DFT results

Calculations on VZrC₂ (space group R3̄m, rhombohedral) (-1.2% [112̄0] uniaxial strain) with DFT-PBE yield a DOS near E_F (about ±0.2 eV) of 0.452 states/eV per atom, an average band velocity magnitude at E_F of 3.950 10⁵ m/s, a total energy per atom referenced to zero strain of 2.107 meV/atom and a stress along the uniaxial loading direction (positive for tension) of -5.101 GPa.
With DFT-PBEsol, we obtain for PtCuAl2 (space group P-3m1) an E_form of -0.46 eV atom⁻¹.
With DFT-PBEsol, we obtain for Na3LiCl3I (space group R3m) (+1% biaxial strain in the (0001) plane) a computed minimum direct band gap of 2.808 eV.
With DFT-PBEsol, we obtain for ScLi (space group Pm3̄m, cubic) a density ρ of 2.098 g/cm^3, an average nearest-neighbor distance of 2.988 Å, a cell length a of 3.450 Å and a mean bond length between the Sc site and its 8 nearest neighbours of 2.988 Å.
With DFT-PBE, we obtain for PbLa₂S₄ (space group I4̄2d, tetragonal) (-3% [110] uniaxial strain) an average transverse strain of 1.316 %.
Calculations on ZrHfCa₂O₆ (space group P4/mmm, tetragonal) with MACE-MPA-0 (machine-learned potential) yield an E_form of -3.31 eV atom⁻¹.
With SevenNet-0 (machine-learned potential), we obtain for MgO (+1.6% (001) biaxial strain) a volume per atom of 9.8 Å^3/atom. As measured, unstrained MgO (Fm-3m) has a volume of 9.34 Å³/atom (300 K, diffraction).
With DFT (LDA), we obtain for h-BN (space group P6₃/mmc, hexagonal) (under uniaxial strain of +3% in the [0001] direction, other dimensions fixed) a total energy per atom referenced to zero strain of 0.451 meV/atom and a stress along the uniaxial loading direction (positive for tension) of 0.705 GPa.
Calculations on Ti₂SiGe (space group P2₁/m, monoclinic) (-0.5% (001) biaxial strain) with DFT-PBEsol yield a cell length a of 4.997 Å, a lattice parameter b of 3.615 Å, a lattice parameter c of 13.47 Å, a density ρ of 5.448 g/cm^3, an average nearest-neighbor distance of 2.493 Å and a minimum first-shell coordination distance d_min of Si of 2.383 Å.
With PBEsol+D3(BJ), we obtain for InP a volume per atom of 24.6 Å^3/atom. In experiments on it, the volume is 25.27 Å³/atom (diffraction).
Calculations on Sn₂BiNaO₆ (space group P4mm, tetragonal) with DFT-PBE (remark: doubtful) yield a hole conductivity effective mass (directional harmonic mean) of 1.977 m_0.
Calculations on an isolated sheet of SnPbS₂ (under an in-plane biaxial strain of +0.75%) with DFT-PBE (remark: doubtful) yield an effective mass of electrons of 0.22 m_0.
Calculations on hexagonal MoSi₂ with optB88-vdW yield a volume per atom of 13.7 Å^3/atom. Experimentally, MoSi2 (I4/mmm) has a volume of 13.42 Å³/atom (diffraction).
With PET-OMAD-S (machine-learned potential), we obtain for CdZn₂Ca₃S₃Se₃ (space group P31m, trigonal) a volume per atom of 27.2 Å^3/atom.
With MACE-MPA-0 (machine-learned potential), we obtain for Ru₃WO₈ (space group Cmmm, orthorhombic) a shear modulus (VRH average) of 59.52 GPa and a Hill Young's modulus E_H of 163.6 GPa.
Calculations on an isolated sheet of In₂SeS with HSE06@PBE yield a computed bandgap of 2.26 eV.
With HSEsol, we obtain for TiSnSi2O8 (space group P3) (at 3 GPa) a computed bandgap of 5.42 eV.
With PBE0@PBE, we obtain for K2BiSbO6 (space group R3) (-3% biaxial strain in the (10-10) plane) a computed bandgap of 3.62 eV.
Calculations on Al₈Cu₃Pt₂Co₃ (space group Pmm2, orthorhombic) (+2.4% (001) biaxial strain) with DFT-PBEsol yield a DOS near E_F (about ±0.4 eV) of 0.382 states/eV per atom, a near-E_F spin polarization of -0.58 %, a maximum site-projected spin moment of 0.527 Bohr magnetons, a total energy per atom referenced to zero strain of 5.515 meV/atom and an average of the two in-plane principal stresses (tension taken as positive) of 3.396 GPa.
Calculations on an isolated sheet of NiO (using the SnO cell parameters) with DFT-PBEsol yield a total magnetic moment per atom of 0.34 Bohr magnetons per atom.
With DFT-r2SCAN, we obtain for TiSiN₂O (space group Cc, monoclinic) (-1.2% (010) biaxial strain) a cell length a of 9.431 Å, a lattice parameter b of 5.875 Å, a lattice parameter c of 5.023 Å, a density ρ of 2.863 g/cm^3, an average nearest-neighbor distance of 1.702 Å and a minimum first-shell coordination distance d_min of Ti of 1.811 Å.
Calculations on CuLiBr₂ (space group Pmn2₁, orthorhombic) with DFT-PBEsol yield a wavenumber of the lowest-lying optical phonon at the Brillouin zone centre (negative if imaginary) of 37.59 cm^-1 and a ⟨ε_∞⟩ of 4.070.
With PET-OMat-S (machine-learned potential), we obtain for a sheet of Hf3Zr2S10 (+1.5% uniaxial strain along a shortest lattice vector) a total energy per atom referenced to zero strain of 1.879 meV/atom and a σ_2D (uniaxial, tensile positive) of 1.016 N/m.
Calculations on an isolated sheet of InS with PBEsol+D3(BJ) yield a VBM depth below vacuum of 6.47 eV.
With DFT-PBEsol, we obtain for MnSiN2 (space group Pna21) (+1.2% biaxial strain in the (001) plane) a maximum site-projected spin moment of 3.532 Bohr magnetons, a total energy per atom referenced to zero strain of 2.624 meV/atom and an average of the two in-plane principal stresses (tension taken as positive) of 3.425 GPa.
With DFT-r2SCAN, we obtain for RuAu4 (space group R-3m) a DOS near E_F (about ±0.2 eV) of 0.491 states/eV per atom, a near-E_F spin polarization of -22.95 % and a maximum site-projected spin moment of 1.465 Bohr magnetons.
With SCAN, we obtain for InGa2AlO6 (space group R3) (R3 order with 100% unlike pairs) a computed bandgap of 2.92 eV.
With DFT-PBE, we obtain for diamond cubic Sn an empirically predicted hardness H_V of 3.114 GPa, a longitudinal wave velocity of the polycrystalline aggregate of 3.445 km/s, an aggregate shear-wave velocity V_S of 1.964 km/s and a Θ_D (elastic) of 195.2 K. Experimentally, Sn (Fd-3m) has a Debye temperature of 210 K (gray). Experimentally, Sn (I41/amd) has a longitudinal speed of sound of 3380 m/s, or 3.38 km/s (293 K) and a transverse speed of sound of 1.7 km/s. Experimentally, Sn (body-centred tetragonal, I41/amd) has a Vickers hardness of 5.2 kgf/mm².
With DFT-PBE, we obtain for L11 CuNi (remark: doubtful) a total magnetic moment per atom of 0.08 Bohr magnetons per atom.
With GFN1-xTB (tight binding), we obtain for Ga₃InN₄ (space group Cm, monoclinic) ((100)-plane biaxial strain: +1%, cell clamped out of plane) a total energy per atom referenced to zero strain of 1.880 meV/atom and an average of the two in-plane principal stresses (tension taken as positive) of 2.094 GPa.
With DFT-r2SCAN, we obtain for alpha-InCuSe₂ (-3% [001] uniaxial strain) a volume per atom of 24.4 Å^3/atom. Experiment gives unstrained InCuSe2 (I-42d) a volume of 24.30 Å³/atom (293 K, diffraction).
Calculations on Ti3Co2NiSi3 (space group Amm2) with DFT-PBEsol yield a DOS near E_F (about ±0.2 eV) of 0.756 states/eV per atom.